MgCN2 [R-3m], +2.25% biaxial strain in the (0001) plane / HSE06+BSE / binding energy E_bind of the lowest momentum-direct exciton: 1.191 eV / n(589 nm) with excitonic effects: 1.923
MgScNO [Pmma, orthorhombic] / DD-r²SCANH / theoretical E_g^dir: 4.160 eV
intermetallic RbCd5 [P6/mmm, hexagonal] / DFT (PBEsol) / electrical resistivity at 300 K: 27.7 μΩ cm
ordered Mg0.2Zn0.8Se0.4Te0.6 [R3m, rhombohedral] / HSE12 (remark: without LO-TO splitting) / highest optical phonon frequency at Γ: 305 cm^-1
InLaPt4 [F-43m] / WC (remark: doubtful: it includes the strain energy of another functional's geometry) / formation enthalpy: -0.82 eV per atom
intermetallic MnFe2Co3 [P4/mmm, tetragonal] / DFT (r2SCAN) / formation enthalpy: -0.25 eV per atom
gadolinium gallium oxide (GdGa3O6) [R3, rhombohedral], -2.4% axial strain in the [0001] direction / hybrid DFT (HSE06) / theoretical electronic band gap: 4.60 eV
SiSe2 [Pa-3, cubic] / MACE-MPA-0 (machine-learned potential) / volume per atom: 20.3 Å3/atom; vs lab value: SiSe2 (Ibam): volume = 28.28 Å³/atom (diffraction)
intermetallic CaMg2Pt2 [I4/mmm, tetragonal] / hybrid DFT (HSE06) / compression modulus: 77 GPa
Ba4SbP [P4/mmm] / hybrid DFT (HSE06) / DOS within ~0.2 eV of E_F: 0.424 states/eV per atom / VRH shear modulus G: 12.94 GPa / aggregate Young's modulus Y (VRH): 33.61 GPa / C11: 44.51 GPa / C12: 24.81 GPa / C13: 13.91 GPa
ordered Cd0.6Zn0.4Se0.4Te0.6 [Imm2, orthorhombic] / hybrid DFT (HSE06) / a: 4.382 Å / b: 4.400 Å / c: 31.20 Å / D_calc: 5.570 g cm⁻³ / average distance from each atom to its closest neighbor: 2.670 Å / min. Te–1NN distance: 2.660 Å
B2NAs [P-4m2], at 2.5 GPa / DFT (r2SCAN) / a: 2.978 Å / c: 4.265 Å / D_calc: 4.852 g cm⁻³ / average distance from each atom to its closest neighbor: 1.776 Å / min. B–1NN distance: 1.711 Å / d_max from B to its first coordination shell: 1.711 Å
W2S3Se [Pm] / GFN1-xTB (tight binding) (remark: doubtful: it relaxed to a cell whose proportions differ from the given one's by over 8%) / volume per atom: 17.3 Å3/atom
Mn2SnSe4 [Cmmm] / DFT (PBEsol) / lowest optical-branch frequency at the BZ center (negative for an imaginary mode): 59.75 cm^-1
Hg2MnZnS2Se2 [P1, triclinic], (001) biaxial strain, ε = -1.5% / DFT (r2SCAN) / d_max from Zn to its first coordination shell: 2.454 Å / strain perpendicular to the (001) plane: 1.245 %
lithium indium telluride (LiInTe2) [P-3m1, trigonal] / DFT (PBEsol) / lowest optical-branch frequency at the BZ center (negative for an imaginary mode): 86.03 cm^-1